{"formula": "PtCdPb intermetallic", "sg": "F-43m", "xc": "GGA-PBEsol", "remark": "without LO-TO splitting", "ω_max(Γ) [1/cm]": 124}
{"formula": "1T-platinum ditelluride", "case": "Pt_{i}^{0}, 27-atom host supercell", "xc": "GGA-PBEsol", "density of electronic states g(E) within roughly 0.4 eV on either side of the Fermi level [states/eV per atom]": 0.437}
{"formula": "BiIn2Sb", "sg": "P4mm", "case": "Ge_{Bi}, 1 out of 8", "xc": "PBE+D3(BJ)", "unit-cell parameter a [Å]": 4.868, "lattice constant c [Å]": 4.737, "average bond length at the dopant site (4 nearest neighbors) [Å]": 2.939, "per-atom volume change ΔV/V0 [%]": -1.749}
{"formula": "PbSSeSn", "sg": "R3m", "xc": "HSE06@PBE", "remark": "doubtful: the step to a band edge, which was taken from another method's bands, may not hold here", "computed HOMO-LUMO gap [eV]": 0.000}
{"formula": "face-centered cubic palladium", "case": "(110) surface plane, thickness t = 11.0 Å", "xc": "GGA-PBEsol", "work function [eV]": 4.86, "lab value": "work function = 5.13 eV ((110) face, Experiment quoted from Yagi et al.)"}
{"formula": "beta-quartz germanium(IV) oxide", "sg": "P6222", "xc": "rSCAN", "remark": "doubtful", "directional harmonic mean hole mass ⟨1/mh*⟩⁻¹ [m₀]": 3.405}
{"formula": "CN4Nb3Zr2", "sg": "Cm", "case": "V_{N}^{0} (site 3 of 4), 30-atom host supercell", "xc": "GGA-PBEsol", "density of electronic states g(E) within roughly 0.4 eV on either side of the Fermi level [states/eV per atom]": 0.353}
{"formula": "ordered In0.5Ga0.5Te", "sg": "R-3m", "case": "V_{In}^{0}, vs. pure elements, 28 atoms/cell", "xc": "SevenNet-0 (machine-learned potential)", "ΔEf [eV]": 0.73}
{"formula": "β-lithium metagallate", "case": "(100) surface plane, thickness t = 13.5 Å", "xc": "LAK", "computed Eg^dir [eV]": 2.576, "lab value": "bulk LiGaO2 (Pna21): band gap = 5.6 eV (powder, optical band gap)"}
{"formula": "Cs2TiBrICl4", "sg": "I4mm", "case": "(100) surface, 11.1 Å film", "xc": "r²SCAN", "remark": "doubtful: it includes the strain energy of another functional's geometry", "surface energy [J/m2]": 0.09}
{"formula": "K2BrCl", "sg": "P4/mmm", "case": "neutral Cl vacancy, 32-atom cell, from the pure elements", "xc": "PET-OMat-S+D3(BJ) (machine-learned potential)", "ΔEf [eV]": 4.74}
{"formula": "IPZn2", "sg": "R3m", "case": "2D sheet, 4 layers thick", "xc": "PBE+D3(BJ)", "energy of cleavage [J/m2]": 0.34}
{"formula": "CdHgSTe", "sg": "Pmm2", "xc": "r²SCAN", "remark": "doubtful: it includes the strain energy of another functional's geometry", "heat of formation [eV per atom]": -0.43}
{"formula": "half-Heusler LuNiSb", "sg": "F-43m", "xc": "HSE", "computed maximum gap around the Fermi energy [eV]": 0.380, "computed HOMO-LUMO gap [eV]": 0.380}
{"formula": "iron monoboride", "sg": "Pnma", "xc": "GGA-PBEsol", "net magnetization [μ_B/atom]": 0.56, "lab value": "saturation moment per atom = 0.56 μB (FeB type, bulk magnetic measurements)"}
{"formula": "Si2CGe", "sg": "R3m", "case": "(11-20) surface, 3.4 Å film", "xc": "GGA-PBE", "mean distance to the closest neighbouring atom [Å]": 1.938, "slab thickness between the outermost nuclei [Å]": 2.942, "shortest nearest-neighbor distance [Å]": 1.777}